Simulation summary

DFT (LDA) predicts that KRuO₃ (R-3, #148) (+4.5% biaxial strain parallel to (0001)) (remark: doubtful: the average over energy may be far from the value at the Fermi level itself, and can even change the other way) has an average DOS within approximately ±0.2 eV of the Fermi level of 0.539 states/eV per atom.
HSE06+D3 gives C16H10HgN4S4 (C2) (-2.4% biaxial strain in the (001) plane) a lattice parameter a of 22.66 angstrom, a cell parameter along the b axis of 4.958 angstrom, a unit cell dimension c of 8.137 angstrom, a theoretical density of 2.245 g/cm3, a mean nearest-neighbour (NN) spacing of 1.258 angstrom and a shortest bond length from S to its first coordination sphere of 1.631 angstrom. Experiment gives C16H10HgN4S4 (C2) a = 23.066, b = 5.003, c = 8.022 Å (single crystal, 105 K, single-crystal diffraction, on the paper's own axes).
mBEEF predicts that Ag₅NO₄Se (P4/nmm, #129) has an atomic volume of 15.3 Å³/atom.
hybrid DFT (HSE06) gives NiWSe₄ (P2/c, #13) a calculated energy gap of 0.00 eV.
MACE-MPA-0 (machine-learned potential) predicts that InBiS₂ (R-3m, #166) (+2.4% biaxial strain parallel to (0001)) has an E_strain of 12.54 meV atom⁻¹ and a mean in-plane stress σ_∥ (positive = tensile) of 3.073 GPa.
DFT (LDA) predicts that BaSCl (C2/m, #12) has an atomic volume of 26.8 Å³/atom.
TPSS gives SnPtS₃Te (P3m1, #156) an average DOS within approximately ±0.2 eV of the Fermi level of 0.244 states/eV per atom.
DFT (r2SCAN) gives CuHg₂AlTe₄ (Pmn2₁, #31) a median ħω of optical transitions of 3.504 eV.
PBEsol+DMFT predicts that K₂MnGeF₆ (R-3, #148) (+2% biaxial strain parallel to (0001), zero out-of-plane strain) has a largest persistent d-electron local moment in the paramagnet of 4.913 μ_B and a largest instantaneous d-electron local moment of 4.922 μ_B.
hybrid DFT (HSE06) gives MgLiCuGeSTe₃ (P1, #1) a calculated energy gap of 1.44 eV.
hybrid DFT (HSE06) gives Mg₂C (Fm-3m, #225) (-0.75% biaxial strain parallel to (001)) a theoretical density of 2.579 g/cm3, a mean nearest-neighbour (NN) spacing of 2.332 angstrom, a shortest bond length from C to its first coordination sphere of 2.332 angstrom, a first-shell C bond distance (max.) of 2.332 angstrom and an out-of-plane strain ε_⊥ for the (001) orientation of 0.006 %. As measured, unstrained Mg2C (cubic, Fm-3m) has a density of 2.503 g/cm³.
DFT (r2SCAN) gives Ta3Cr2Rh (P4/mmm) an average DOS within approximately ±0.2 eV of the Fermi level of 0.617 states/eV per atom.
optB88-vdW gives AgCu2AsSe4 (P-42m) a formation energy from the elements of 0.08 eV atom⁻¹.
rVV10 gives C₃₄H₄₄ (P-1, #2) (pressurized to 1.5 GPa) (remark: doubtful: the cell isn't fully relaxed) a conduction-band effective mass of 3.24 m_0.
TM gives Mg₃CdN₂O (P4/mmm, #123) an atomic volume of 11.7 Å³/atom.
HSEsol predicts that MoMn₂Al₅ (I4/mmm, #139) (-1.5% uniaxial deformation along [100]) (remark: doubtful) has an atomic volume of 14.3 Å³/atom.
rVV10 gives V₂Sn₃Se₁₀ (C2/m, #12) a net spin moment of 0.11 μB per atom.
DFT (r2SCAN) gives Ag₂ZnSnS₄ (P-42m, #111) (P-42m-ordered, unlike-pair fraction 33%) a formation energy from the elements of -0.29 eV atom⁻¹.
DFT (r2SCAN) predicts that VSn₄ (I-42m, #121) (remark: doubtful: it includes the strain energy of another functional's geometry) has a formation energy from the elements of 0.07 eV atom⁻¹.
SevenNet-l3i5 (machine-learned potential) gives La4SiGe3 (Cm) a lowest optical phonon frequency at Γ (imaginary shown as negative) of 63.36 cm^-1.
HSE06+D3(BJ) predicts that C4Cl3CoO4Pb (R3) has a stiffness matrix element C33 of 20.00 GPa, a stiffness matrix element C44 of 3.92 GPa and a VRH Poisson's ratio of 0.300.
hybrid DFT (HSE06) predicts that Co2Cu5Ni5 (C2/m) (-0.75% biaxial strain in the (001) plane) (remark: doubtful: the average over energy may be far from the value at the Fermi level itself, and can even change the other way) has an average DOS within approximately ±0.4 eV of the Fermi level of 0.264 states/eV per atom.
MACE-MPA-0 (machine-learned potential) predicts that Hf₂PdPtGe₂ (Pmc2₁, #26) (remark: without LO-TO splitting) has a top zone-centre optical mode of 225 cm^-1.
DFT-PBEsol gives HfPdPb (F-43m, #216) a Hill-averaged shear modulus G_H of 53.40 GPa, an E_Hill of 140.4 GPa, a stiffness matrix element C11 of 185.4 GPa, a stiffness matrix element C12 of 96.96 GPa and a stiffness matrix element C44 of 60.57 GPa.